DFT results

Within HSE, Y2ZrO5 (Pnma) is found to have a calculated smallest direct gap of 4.70 eV and a calculated band gap including spin-orbit coupling of 4.69 eV.
Within HSE, TmMoO4 (C2/c) (remark: 4f levels left out) is found to have a calculated smallest direct gap of 1.55 eV.
Within HSE, Ba3(BO3)P (P63/mmc) is found to have a calculated smallest direct gap of 2.52 eV.
BaGeTeO6 (P-6c2) was studied in HSE, where its calculated smallest direct gap equals 5.36 eV.
Within HSE, Rb2CuTaTe4 (Fddd) is found to have a calculated smallest direct gap of 1.87 eV.
CdInAlSe4 (I-4) was studied in r2SCANh, where its calculated smallest direct gap equals 2.48 eV, its calculated band gap including spin-orbit coupling equals 2.35 eV, its mass per unit volume equals 4.85 g/cc and its energy relative to competing phases equals -2 meV per atom.
Within HSE, Zn2TeS (I-42d) is found to have a calculated smallest direct gap of 2.50 eV.
Within HSE, Ca3AlSb3 (Pnma) is found to have a calculated smallest direct gap of 0.75 eV. When it is measured, the band gap is 0.65 eV.
Mg4ZnSe5 (R3m) was studied in HSE, where its calculated smallest direct gap equals 3.02 eV.
Within r2SCANh, betaII-Li2FeSiO4 is found to have a calculated smallest direct gap of 2.91 eV, a mass per unit volume of 3.31 g/cc and an energy relative to competing phases of -2 meV per atom.
Within HSE, Tm2O2S (P-3m1) (remark: 4f levels left out) is found to have a calculated smallest direct gap of 4.25 eV.
Hf3SnO8 (P1) was studied in HSE, where its calculated smallest direct gap equals 5.39 eV.
Within r²SCAN, OsTe2 (Pnnm) is found to have a calculated smallest direct gap of 1.18 eV.
Within HSE, beta-GeS2 is found to have a calculated smallest direct gap of 3.47 eV.
Within HSE, Al5Sb3Te3 (Cm) is found to have a calculated smallest direct gap of 1.79 eV.
9R-BaMnO3 (R-3m) was studied in HSE, where its calculated smallest direct gap equals 3.59 eV.
Within HSE, SrGa2B2O7 (Cmcm) is found to have a calculated smallest direct gap of 6.11 eV.
Within HSE, CaCuN (P42/mmc) is found to have a calculated smallest direct gap of 1.42 eV.
normal spinel MgAl2O4 was studied in PBE0, where its calculated smallest direct gap equals 7.95 eV, its mass per unit volume equals 3.59 g/cc and its energy relative to competing phases equals -46 meV per atom. In the lab, MgAl2O4 (Fd-3m) shows a density of 3.6 g/cm³ (spinel, 298 K).
TlYTe2 (R-3m) was studied in HSE, where its calculated smallest direct gap equals 1.91 eV.
Within HSE, Zn3BeO4 (I-42m) is found to have a calculated smallest direct gap of 3.39 eV.
Within HSE, MgCdSi2P4 (I-4) is found to have a calculated smallest direct gap of 2.09 eV and a calculated band gap including spin-orbit coupling of 2.08 eV.
Mg2CdTeSe2 (Cmc21) was studied in HSE, where its calculated smallest direct gap equals 2.77 eV.
Within HSE, monoclinic Cu2SiS3 (Cc) is found to have a calculated smallest direct gap of 2.51 eV. Measurements on Cu2SiS3 (Cc) find a band gap of 2.56 eV (powder).
CaGeO3 (P-1) was studied in HSE, where its calculated smallest direct gap equals 5.22 eV.
Sr3VO6 (Cmc21) was studied in HSE, where its calculated smallest direct gap equals 2.32 eV and its calculated band gap including spin-orbit coupling equals 2.32 eV.
Within HSE, TlCdF3 (Pm-3m) is found to have a calculated smallest direct gap of 5.51 eV and a calculated band gap including spin-orbit coupling of 5.27 eV.
ZrSnSe4 (P-3m1) was studied in HSE, where its calculated smallest direct gap equals 1.65 eV.
Within HSE, K2MgGeTe4 (I-42m) is found to have a calculated smallest direct gap of 1.43 eV.
Within r2SCAN+U, Cr2Ta2O11 (P21/m) is found to have a calculated smallest direct gap of 2.34 eV.
Within HSE, Ca5Al2Sb6 (Pbam) is found to have a calculated smallest direct gap of 0.63 eV. Experiment gives it an optical gap of 0.65 eV (Ca5Ga2As6 type, optical absorption).
Within HSE, Cu2ZnO4 (I41/amd) is found to have a calculated smallest direct gap of 2.40 eV.